First-principles data

LuHg in Pm-3m, on the lattice of LuAu by MACE-MPA-0 (machine-learned potential) -> longitudinal wave speed c$_L$ in a polycrystal 3.253 km s⁻¹, transverse elastic wave velocity in the polycrystal 1.551 km s⁻¹, θ$_D$ from elastic constants 185.2 K
GeSi in No. 166, -1.5% biaxial strain in the (11-20) plane, other dimensions held by Tersoff (force field) -> lowest Γ-point phonon frequency excluding acoustic modes (imaginary reported as negative) 123.4 cm⁻¹
HfMoN$_2$ in No. 58, +1% uniaxial strain along [010] by DFT (r2SCAN) -> calculated energy band gap 0.00 eV
Co2Pt2TiGe in P-6m2 by MACE-MPA-0 (machine-learned potential) (remark: without LO-TO splitting) -> maximum zone-center phonon frequency (no LO-TO splitting) 239 cm⁻¹
rock-salt VN in Fm-3m by RPBE -> V/N 9.0 Å3/atom [expt.: volume = 8.77 Å³/atom (diffraction)]
Ca8Mn3Rh2 in P4mm by DFT (PBE) -> a-axis lattice constant 7.270 Å, lattice constant c 7.108 Å
Ca$_2$O$_6$ScV in No. 87, +2% biaxial strain in the (001) plane by DFT (PBE) -> strain energy E$_s$ 7.110 meV per atom, mean in-plane stress σ$_∥$ (positive = tensile) 4.865 GPa
BaSiN2 in R3m by PBE+D3(BJ) -> electron band mass 0.24 m₀
CoCu$_3$ in No. 65, on the lattice of Fe3Co by DFT (PBE) -> net magnetic moment μ 0.37 Bohr magnetons per atom
AuNiSe2 in Amm2, at 4.5 GPa by DFT (PBE) -> calculated energy band gap 0.00 eV
WMoCSi in P3m1 by DFT-LDA -> average DOS within approximately ±0.2 eV of the Fermi level 0.344 states/eV per atom, average electron speed at the Fermi level 4.497 10⁵ m/s
AlGa$_2$InO$_6$ in No. 146, +3% biaxial strain in the (0001) plane, other dimensions held by HSE06@PBE -> calculated energy band gap 3.38 eV